{"formula": "In4P2SbAs", "sg": "P-4m2", "case": "1 + 1 superlattice", "xc": "DFT (PBE)", "compression modulus [GPa]": 49}
{"formula": "BiNb3TaAsP2", "sg": "Pmm2", "case": "1 + 1 superlattice", "xc": "PET-OMAD-S (machine-learned potential)", "compression modulus [GPa]": 159}
{"formula": "TaBiSr2O6", "sg": "Amm2", "xc": "MACE-MPA-0 (machine-learned potential)", "compression modulus [GPa]": 41}
{"formula": "W4GeSi7", "sg": "Imm2", "xc": "SevenNet-l3i5 (machine-learned potential)", "compression modulus [GPa]": 218}
{"formula": "AlPS2Se2", "sg": "P-4", "xc": "PET-MAD-S 1.6+D3(BJ) (machine-learned potential)", "compression modulus [GPa]": 18}
{"formula": "Hf2LaKO6", "sg": "P4/mmm", "xc": "MACE-MPA-0+D3(BJ) (machine-learned potential)", "compression modulus [GPa]": 178}
{"formula": "HgCd3S2Te2", "sg": "P3m1", "xc": "Stillinger-Weber (force field)", "compression modulus [GPa]": 48}
{"formula": "Zn6SSe5", "sg": "Cm", "xc": "PET-MAD-S 1.6 (machine-learned potential)", "compression modulus [GPa]": 63}
{"formula": "B1 HfN", "xc": "rev-vdW-DF2", "compression modulus [GPa]": 283, "experiment": "bulk modulus = 260 GPa"}
{"formula": "Sn2Pb2TeSSe2", "sg": "P4/mmm", "case": "1 + 1 superlattice", "xc": "PET-OMat-S (machine-learned potential)", "compression modulus [GPa]": 46}
{"formula": "Ag3Au3In2", "sg": "P-6m2", "xc": "PET-OMAD-S (machine-learned potential)", "compression modulus [GPa]": 112}
{"formula": "CuAu3Sb4", "sg": "P2/m", "xc": "PET-OMAD-S (machine-learned potential)", "compression modulus [GPa]": 92}
{"formula": "Cd3ZnS2TeSe", "sg": "Pm", "case": "1 + 1 superlattice", "xc": "Stillinger-Weber (force field)", "compression modulus [GPa]": 60}
{"formula": "CuAu-ordered GaInSb2", "case": "1 + 1 superlattice", "xc": "PET-OMat-S (machine-learned potential)", "compression modulus [GPa]": 39}
{"formula": "TiHfCN", "sg": "Pm", "case": "2 + 2 superlattice", "xc": "PET-OMat-S (machine-learned potential)", "compression modulus [GPa]": 244}
{"formula": "ZrHfGeSiS2", "sg": "P-4m2", "case": "2 + 2 superlattice", "xc": "PET-OMat-S (machine-learned potential)", "compression modulus [GPa]": 124}
{"formula": "Ni2Pt2Co2FeMn", "sg": "Pmmm", "case": "1 + 1 superlattice", "xc": "PET-OMat-S (machine-learned potential)", "compression modulus [GPa]": 155}
{"formula": "NiCoCuGe2", "sg": "Pm", "case": "2 + 2 superlattice", "xc": "SevenNet-l3i5 (machine-learned potential)", "compression modulus [GPa]": 152}
{"formula": "FeCoPd", "sg": "P3m1", "xc": "EAM (force field)", "compression modulus [GPa]": 165}
{"formula": "SnGeSi4", "sg": "I-4m2", "case": "1 + 1 superlattice", "xc": "DFT (PBE)", "compression modulus [GPa]": 72}
{"formula": "half-Heusler NiZrGe", "xc": "DFT (PBEsol)", "compression modulus [GPa]": 152}
{"formula": "NbTaAsP", "sg": "Imm2", "case": "1 + 1 superlattice", "xc": "SevenNet-0 (machine-learned potential)", "compression modulus [GPa]": 171}
{"formula": "HfSeS", "sg": "P3m1", "case": "1 + 1 superlattice", "xc": "DFT (LDA)", "compression modulus [GPa]": 40}
{"formula": "Pb2Sn2SeSTe2", "sg": "Pm", "case": "1 + 1 superlattice", "xc": "MACE-MPA-0 (machine-learned potential)", "compression modulus [GPa]": 29}